Simulation summary

PET-OMAD-S (machine-learned potential) predicts that LiOsO3 [R-3c] (-3% biaxial strain in the (0001) plane) has an atomic volume of 9.5 Å^3/atom.
DFT (PBEsol) predicts that ordered Ga$_{0.125}$Al$_{0.875}$P [#160] (+2% biaxial strain in the (11-20) plane) has an atomic volume of 21.0 Å^3/atom.
MACE-MPA-0 (machine-learned potential) gives Lu2CdS4 [Fd-3m] (+1.6% biaxial strain in the (001) plane) an atomic volume of 24.9 Å^3/atom. As measured, unstrained Lu2CdS4 (Fd-3m) has a volume of 23.41 Å³/atom (diffraction).
PBE+D3(BJ) predicts that CdSnSb2 [I-42d] has an atomic volume of 34.6 Å^3/atom.
DFT-LDA gives LaFe4P12 [Im-3] an atomic volume of 13.5 Å^3/atom. Experimentally, LaFe4P12 (Im-3) has a volume of 14.13 Å³/atom (diffraction).
PET-MAD-S 1.6 (machine-learned potential) gives ordered Ga$_{0.625}$Al$_{0.375}$N [#8] (Cm order with 58% unlike pairs) an atomic volume of 11.0 Å^3/atom.
DFT (PBEsol) gives Li$_2$CeYSe$_4$ [#12] an atomic volume of 23.0 Å^3/atom.
rev-vdW-DF2 gives TiMo2WTe8 [Pmm2] (+1.5% biaxial strain in the (010) plane) an atomic volume of 26.0 Å^3/atom.
rev-vdW-DF2 gives GeBi$_4$Te$_7$ [#164] (+2% biaxial strain in the (0001) plane) an atomic volume of 33.9 Å^3/atom.
DFT (PBE) gives ordered Ge$_{0.75}$Si$_{0.25}$ [#156] (-1.5% biaxial strain in the (0001) plane) an atomic volume of 22.5 Å^3/atom.
PBEsol+U gives CdZnW2O8 [P2] (+0.8% biaxial strain in the (100) plane) an atomic volume of 11.7 Å^3/atom.
rev-vdW-DF2 gives TaW$_3$S$_8$ [#25] an atomic volume of 18.2 Å^3/atom.
DFT-LDA gives orthorhombic CaHfO3 [Pnma] (+1.5% biaxial strain in the (100) plane) an atomic volume of 12.4 Å^3/atom.
PBE+D3 gives LiAsSe$_2$ [#12] (started as P-1) an atomic volume of 21.2 Å^3/atom. In the lab, LiAsSe2 (Cc) shows a volume of 21.74 Å³/atom (100 K, diffraction).
PET-MAD-S 1.6 (machine-learned potential) predicts that Nb4CN3 [Pmm2] has an atomic volume of 10.9 Å^3/atom.
DFT (PBE) predicts that La2VMoN4 [P-6m2] (+3% biaxial strain in the (0001) plane) has an atomic volume of 12.9 Å^3/atom.
DFT (PBE) predicts that HfWO$_2$ [#174] has an atomic volume of 12.0 Å^3/atom.
DFT (PBEsol) gives AuNiPdSn [P3m1] (+2.4% biaxial strain in the (11-20) plane) an atomic volume of 17.7 Å^3/atom.
MACE-MPA-0 (machine-learned potential) predicts that YAlO3 [R-3c] (at 4 GPa) has an atomic volume of 10.2 Å^3/atom. When YAlO3 (P63/mmc) at ambient pressure is measured, the volume is 12.34 Å³/atom (diffraction).
PET-OMat-S (machine-learned potential) gives Fe$_4$Co$_3$Ni [#123] an atomic volume of 11.5 Å^3/atom.
r2SCAN meta-GGA gives H₂HgSnO₄ [Pmc2₁] (+1% biaxial strain in the (001) plane) an atomic volume of 11.2 Å^3/atom.
PET-OMat-S (machine-learned potential) gives YCoAgB$_2$ [#119] an atomic volume of 12.8 Å^3/atom.
DFT-LDA predicts that orthorhombic SrHfCo₂Ga₁₀ [Pmmm, No. 47] has an atomic volume of 16.0 Å^3/atom.
MACE-MPA-0 (machine-learned potential) predicts that AlRe3 [R-3m] has an atomic volume of 14.6 Å^3/atom.
EAM (force field) gives Ni$_3$CuAl$_4$ [#123] (+1.5% uniaxial strain along [001]) an atomic volume of 13.5 Å^3/atom.
LAK predicts that rock-salt CsCl (at 4 GPa) has an atomic volume of 36.3 Å^3/atom. Measurements on CsCl (Fm-3m) at ambient pressure find a volume of 43.24 Å³/atom (diffraction).
DFT (PBE) predicts that double perovskite Ba2ScNbO6 [Fm-3m] has an atomic volume of 14.2 Å^3/atom.
r2SCAN meta-GGA gives ordered HgS$_{0.5}$Te$_{0.5}$ [#8] an atomic volume of 30.6 Å^3/atom.
DFT (PBEsol) predicts that ordered WGe$_{0.5}$Si$_{1.5}$ [#8] has an atomic volume of 13.8 Å^3/atom.
PBE+D3(BJ) predicts that Al$_2$B$_2$N$_3$P [#156] has an atomic volume of 11.3 Å^3/atom.
DFT (PBE) gives Co3InSnS2 [R-3m] (+1.5% biaxial strain in the (11-20) plane) an atomic volume of 16.2 Å^3/atom.
r2SCAN meta-GGA predicts that GaSc$_2$N$_3$ [#156] has an atomic volume of 13.3 Å^3/atom.